Calculated properties

TiTaC2 (10-10) [R-3m, #166], 3.6 Å thick film
functional: GGA-PBEsol
avg. NN distance rNN: 2.053 Å
z_max − z_min of the slab's atomic positions: 2.311 Å
min. internuclear distance: 2.038 Å

Sc2PBr3 [P4/mmm]
functional: PBE+rVV10L
theoretical electronic band gap: 0.00 eV

Sr2ZrTiO6 [Fm-3m, #225]
functional: r²SCAN
static εr: 176.8

ScInN2 [Pmmn]
functional: GGA-PBE
electron effective mass: 0.93 m_e

In3GaAl2As6 [Pm]
functional: GGA-PBEsol
formation energy per atom: -0.28 eV/atom

monoclinic gallium oxide (100), 11.9 Å thick film
functional: optB88-vdW
remark: doubtful: it includes the strain energy of another functional's geometry
γ_surf: 0.76 J m-2

Na2CdSiO4 [C2221, #20], neutral interstitial helium (He_i), 32-atom cell, μi = μi(pure element)
functional: LAK
remark: doubtful: it includes the strain energy of another functional's geometry
E_form: 0.47 eV

LiFe6Ge4 [R-3m, #166]
functional: GGA-PBEsol
length of lattice vector a: 4.961 Å
lattice constant c: 19.15 Å
mass density: 7.720 g/cm^3
avg. NN distance rNN: 2.424 Å
min. internuclear distance: 2.409 Å
expt.: a = 5.052, c = 19.675 Å (powder X-ray diffraction); LiFe6Ge4 (monoclinic, C2/m): density 7.1 g/cm³ (directly measured, not X-ray density)

Ti4Mo4C5 [Cm, #8], neutral titanium vacancy (V_Ti) (site 1 of 3), 26-atom cell, μi = μi(pure element)
functional: vdW-DF2
remark: doubtful: it includes the strain energy of another functional's geometry
E_form: 3.47 eV

Si3GeC2O2S2 [P1, #1]
functional: DFT-LDA
remark: doubtful: it includes the strain energy of another functional's geometry
mixing energy relative to Ge2COS and Si2COS in the Cc structure: 5.805 meV atom⁻¹

Ti3VWSi3 [P6322]
functional: PW91
remark: doubtful: it includes the strain energy of another functional's geometry
formation energy per atom: -0.65 eV/atom

GeSiCSn (11-20) [R3m, #160], 3.8 Å thick film
functional: r²SCAN
theoretical lowest direct band-gap energy E_dir: 1.173 eV